First-principles data

According to r²SCAN+U, MnF2 (Pbca) has a max. atomic moment of 4.26 μ_B, a magnetic polarization J of 0.00 T and a ferromagnetic stabilization energy relative to the lowest competing magnetic order of -12 meV per magnetic atom. Experiment gives MnF2 (rutile, P42/mnm) an ordered moment of 5 μB (for Mn). At the HSE06 level, CuP2O6 (P2/c) shows a max. atomic moment of 0.79 μ_B, a magnetic polarization J of 0.00 T and a ferromagnetic stabilization energy relative to the lowest competing magnetic order of -1 meV per magnetic atom. At the r2SCAN level, NaZn6Mo16TcO56 (P1) (remark: the magnetic order is undecided) shows a max. atomic moment of 2.12 μ_B, a magnetic polarization J of 0.03 T and a ferromagnetic stabilization energy relative to the lowest competing magnetic order of 0.0 meV per magnetic atom. At the r²SCAN+U+rVV10 level, chalcocyanite (CuSO4) shows a max. atomic moment of 0.76 μ_B, a magnetic polarization J of 0.00 T and a ferromagnetic stabilization energy relative to the lowest competing magnetic order of -9 meV per magnetic atom. Experimentally, it has an ordered moment of 0.83 μB (for Cu, 4.2 K). According to r2SCAN, Mg8NiRh12CuAs12 (Pm-3m) has a max. atomic moment of 0.74 μ_B, a magnetic polarization J of 0.00 T, an absolute value of the spin polarization at EF of 0.00 % and a ferromagnetic stabilization energy relative to the lowest competing magnetic order of -27 meV per magnetic atom. At the r2SCAN level, Ti33Ge2Si13 (I422) (remark: the magnetic order is undecided) shows a max. atomic moment of 0.15 μ_B, a magnetic polarization J of 0.00 T, an absolute value of the spin polarization at EF of 0.00 % and a ferromagnetic stabilization energy relative to the lowest competing magnetic order of 0.0 meV per magnetic atom. According to r²SCAN+rVV10, ZnCoSe2 (I-42d) has a max. atomic moment of 2.28 μ_B, a magnetic polarization J of 0.00 T and a ferromagnetic stabilization energy relative to the lowest competing magnetic order of -118 meV per magnetic atom. According to r²SCAN+D4, V6MoSe11S3 (R3) (remark: the magnetic order is undecided) has a max. atomic moment of 0.96 μ_B, a magnetic polarization J of 0.00 T and a ferromagnetic stabilization energy relative to the lowest competing magnetic order of -1 meV per magnetic atom. According to r²SCAN+U, Sr2VO4 (I4/mmm) has a max. atomic moment of 0.77 μ_B, a magnetic polarization J of 0.00 T and a ferromagnetic stabilization energy relative to the lowest competing magnetic order of -9 meV per magnetic atom. At the r²SCAN+U level, ScRhMo2O8 (Immm) shows a max. atomic moment of 0.56 μ_B, a magnetic polarization J of 0.00 T and a ferromagnetic stabilization energy relative to the lowest competing magnetic order of -14 meV per magnetic atom. According to r²SCAN0, NaCa6GdF16 (P-6m2) (remark: the magnetic order is undecided) has a max. atomic moment of 6.91 μ_B and a magnetic polarization J of 0.28 T. According to r²SCAN+rVV10, KNb3Cl8 (P3m1) has a max. atomic moment of 0.43 μ_B, a magnetic polarization J of 0.00 T and a ferromagnetic stabilization energy relative to the lowest competing magnetic order of -11 meV per magnetic atom. At the r²SCANh level, Y8AgIn7O24 (P-1) shows a max. atomic moment of 0.63 μ_B, a magnetic polarization J of 0.00 T and a ferromagnetic stabilization energy relative to the lowest competing magnetic order of -3 meV per magnetic atom. According to r²SCAN+U, Ba16LaCu7NbTe7O48 (Cmmm) (remark: the magnetic order is undecided) has a max. atomic moment of 0.73 μ_B, a magnetic polarization J of 0.01 T and a ferromagnetic stabilization energy relative to the lowest competing magnetic order of -13 meV per magnetic atom. At the HSE06 level, LiFePO4 (Pnma) shows a max. atomic moment of 3.46 μ_B, a magnetic polarization J of 0.00 T and a ferromagnetic stabilization energy relative to the lowest competing magnetic order of -13 meV per magnetic atom. Experiment gives it an ordered moment of 3.8 μB (olivine, for Fe, neutron diffraction) and a saturation moment per atom of 0.6286 μB (orthorhombic olivine, single crystal, in a saturating field, 5 K, pulsed-field magnetization). At the r2SCAN level, HfV26 (Im-3m) shows a max. atomic moment of 1.18 μ_B, a magnetic polarization J of 0.00 T, an absolute value of the spin polarization at EF of 0.00 % and a ferromagnetic stabilization energy relative to the lowest competing magnetic order of -36 meV per magnetic atom. At the r²SCAN+U level, Ni3O4 (Cmmm) shows a max. atomic moment of 1.66 μ_B, a magnetic polarization J of 0.00 T and a ferromagnetic stabilization energy relative to the lowest competing magnetic order of -105 meV per magnetic atom. According to r2SCAN, In5Os(BO3)6 (P-1) (remark: the magnetic order is undecided) has a max. atomic moment of 0.58 μ_B, a magnetic polarization J of 0.04 T and a ferromagnetic stabilization energy relative to the lowest competing magnetic order of 0.0 meV per magnetic atom. At the r²SCAN+U level, Ba4Mn3Ga(P2O7)4 (P1) (remark: the magnetic order is undecided) shows a max. atomic moment of 4.19 μ_B, a magnetic polarization J of 0.12 T and a ferromagnetic stabilization energy relative to the lowest competing magnetic order of -2 meV per magnetic atom. At the r2SCAN level, Gd2Th2UO10 (Immm) shows a max. atomic moment of 6.87 μ_B, a magnetic polarization J of 0.00 T and a ferromagnetic stabilization energy relative to the lowest competing magnetic order of -1 meV per magnetic atom. At the r2SCAN level, Ta5W17GeSb (P4mm) (remark: the magnetic order is undecided) shows a max. atomic moment of 0.09 μ_B, a magnetic polarization J of 0.01 T, an absolute value of the spin polarization at EF of 4 % and a ferromagnetic stabilization energy relative to the lowest competing magnetic order of 1 meV per magnetic atom. At the r2SCAN level, LiCuNi8Co8Ga6O32 (P-4m2) (remark: the magnetic order is undecided) shows a max. atomic moment of 1.47 μ_B, a magnetic polarization J of 0.26 T, an absolute value of the spin polarization at EF of 100 % and a ferromagnetic stabilization energy relative to the lowest competing magnetic order of 3 meV per magnetic atom. At the r2SCAN level, RuIr3O8 (Immm) shows a max. atomic moment of 0.49 μ_B, a magnetic polarization J of 0.05 T, an absolute value of the spin polarization at EF of 9 % and a ferromagnetic stabilization energy relative to the lowest competing magnetic order of 9 meV per magnetic atom. According to r2SCAN, Ti5SiSb3 (Pnma) (remark: the magnetic order is undecided) has a max. atomic moment of 0.08 μ_B, a magnetic polarization J of 0.01 T, an absolute value of the spin polarization at EF of 2 % and a ferromagnetic stabilization energy relative to the lowest competing magnetic order of 0.0 meV per magnetic atom.